DFT results

According to HSE, PbBi4S7 (Cm) has a calculated smallest direct gap of 1.363 eV.
At the HSE level, CsAuS2O8 (P-1) shows a calculated smallest direct gap of 3.714 eV.
According to GW (G₀W₀@PBEsol), Si (C2/m) has a calculated smallest direct gap of 1.024 eV. As measured, Si (crystalline silicon, Fd-3m) has a smallest direct gap of 3.35 eV (E0' transition).
At the GGA-PBEsol level, Na3BrI2 (Imm2) shows a calculated smallest direct gap of 3.625 eV.
According to DD-PBE0, SiN2 (Pa-3) (-1.2% biaxial strain in the (001) plane) has a calculated smallest direct gap of 7.564 eV.
At the B1WC level, Ag2CdGeS4 (I-42m) shows a calculated smallest direct gap of 1.463 eV. As measured, Ag2CdGeS4 (Pna21) has an optical gap of 2.32 eV (at an unstated temperature, by diffuse reflectance spectroscopy).
According to HSE, Lu2NbVO8 (C2) has a calculated smallest direct gap of 4.196 eV and a median energy of the optical transitions of 8.923 eV.
According to r²SCAN, Al5PSb4 (I-4) (at 4.5 GPa) has a calculated smallest direct gap of 1.761 eV.